HSE06+D3 run on Ni2TaAl (space group Fm-3m) finished: unit cell dimension a = 5.854 angstrom; vs lab value: a = 5.96 Å
r2SCAN0 run on brucite MDH finished: compression modulus = 55 GPa; vs lab value: bulk modulus 41.5 GPa (brucite, 298 K)